{"formula": "π-phase Al₉FeMg₃Si₅", "xc": "GGA-PBE", "mean atomic volume [Å3/atom]": 16.7, "observed": "volume 16.80 Å³/atom (diffraction)"}
{"formula": "WNbMnO₆", "sg": "P4₂nm, No. 102", "xc": "r2SCAN+U", "mean atomic volume [Å3/atom]": 11.7}
{"formula": "In₅Tl₂Ni₃Cs₂", "sg": "P6/mmm, No. 191", "case": "non-spin-polarized", "xc": "r²SCAN", "mean atomic volume [Å3/atom]": 31.3}
{"formula": "Cu₂SrSiP₃", "sg": "P4₂/mmc, No. 131", "xc": "r²SCAN", "mean atomic volume [Å3/atom]": 18.9}
{"formula": "SnCuCl₃", "sg": "R3c, No. 161", "xc": "r2SCAN+rVV10", "mean atomic volume [Å3/atom]": 24.6}
{"formula": "Ni₁₆Pa₆Si₇", "sg": "Fm3̄m, No. 225", "xc": "r²SCAN", "mean atomic volume [Å3/atom]": 14.1}
{"formula": "SnK₂F₆", "sg": "P3̄m1, No. 164", "xc": "r²SCAN", "mean atomic volume [Å3/atom]": 15.2}
{"formula": "Ti₃FeNaO₈", "sg": "Cm, No. 8", "xc": "r2SCAN+U", "mean atomic volume [Å3/atom]": 11.2}
{"formula": "Li2MnO3", "sg": "R-3m", "xc": "r2SCAN+U", "mean atomic volume [Å3/atom]": 11.2, "observed": "Li2MnO3 (C2/m): volume 8.32 Å³/atom (diffraction)"}
{"formula": "TlAl2AsO6", "sg": "Cmcm", "xc": "r2SCAN+rVV10", "mean atomic volume [Å3/atom]": 13.7}
{"formula": "Co3H2", "sg": "I4/mmm", "xc": "GGA-PBE", "mean atomic volume [Å3/atom]": 7.6}
{"formula": "Bi₂TbLi₃", "sg": "P3̄m1, No. 164", "xc": "r²SCAN", "mean atomic volume [Å3/atom]": 22.7, "observed": "volume 22.48 Å³/atom (200 K, diffraction)"}
{"formula": "Pd₂ScGe", "sg": "Pnma, No. 62", "xc": "r²SCAN", "mean atomic volume [Å3/atom]": 16.8}
{"formula": "SnCoCuS₄", "sg": "Imma, No. 74", "xc": "r²SCAN", "mean atomic volume [Å3/atom]": 17.8}
{"formula": "Cd(OH)2", "sg": "Fdd2", "xc": "r2SCAN+D4", "mean atomic volume [Å3/atom]": 9.2, "observed": "Cd(OH)2 (Cm): volume 9.85 Å³/atom (diffraction)"}
{"formula": "MnTi₂Si₂", "sg": "P4/mbm, No. 127", "xc": "r²SCAN", "mean atomic volume [Å3/atom]": 14.5}
{"formula": "Cu2AlPSe4", "sg": "I-4", "xc": "r2SCAN+rVV10", "mean atomic volume [Å3/atom]": 22.1}
{"formula": "GaIrTb₆", "sg": "I222, No. 23", "xc": "r²SCAN", "mean atomic volume [Å3/atom]": 27.0}
{"formula": "MgCuYSeS₂", "sg": "Cmcm, No. 63", "xc": "HSE", "mean atomic volume [Å3/atom]": 19.6}
{"formula": "OsLaAs", "sg": "P4/nmm, No. 129", "case": "non-spin-polarized", "xc": "GGA-PBE", "mean atomic volume [Å3/atom]": 22.3}
{"formula": "La2PtSi2", "sg": "C2/m", "xc": "r²SCAN", "mean atomic volume [Å3/atom]": 23.7}
{"formula": "AlOF", "sg": "P21/c", "xc": "HSE06+D3", "mean atomic volume [Å3/atom]": 10.4}
{"formula": "KRbS", "sg": "Pnma, No. 62", "xc": "r²SCAN", "mean atomic volume [Å3/atom]": 32.5}
{"formula": "LuLi₄As₂", "sg": "R3̄m, No. 166", "xc": "r2SCAN+rVV10", "mean atomic volume [Å3/atom]": 16.2}
{"formula": "CsTaSe3", "sg": "P63/mmc", "xc": "HSE", "mean atomic volume [Å3/atom]": 31.7}
{"formula": "RuMn₂O₆", "sg": "P4₂/mnm, No. 136", "xc": "r²SCAN", "mean atomic volume [Å3/atom]": 9.7}
{"formula": "PbAu₂PtCa₄", "sg": "I4/mmm, No. 139", "xc": "r²SCAN", "mean atomic volume [Å3/atom]": 24.1}
{"formula": "Zr₅LiSb₃", "sg": "P6₃/mcm, No. 193", "xc": "r²SCAN", "mean atomic volume [Å3/atom]": 21.0}
{"formula": "spinel Mn₂MgO₄", "sg": "I4₁/amd, No. 141", "xc": "GGA-PBE", "mean atomic volume [Å3/atom]": 11.2, "observed": "volume 10.88 Å³/atom (diffraction)"}
{"formula": "PbNi₂Sb", "sg": "P6̄m2, No. 187", "xc": "r²SCAN", "mean atomic volume [Å3/atom]": 17.9}
{"formula": "Ga₂Zn₂BaN₄", "sg": "Cm, No. 8", "xc": "r2SCANh", "mean atomic volume [Å3/atom]": 13.0}
{"formula": "Mg₃Nd", "sg": "P6₃/mmc, No. 194", "xc": "GGA-PBE", "mean atomic volume [Å3/atom]": 26.6, "observed": "Mg3Nd (Fm-3m): volume 25.23 Å³/atom (diffraction)"}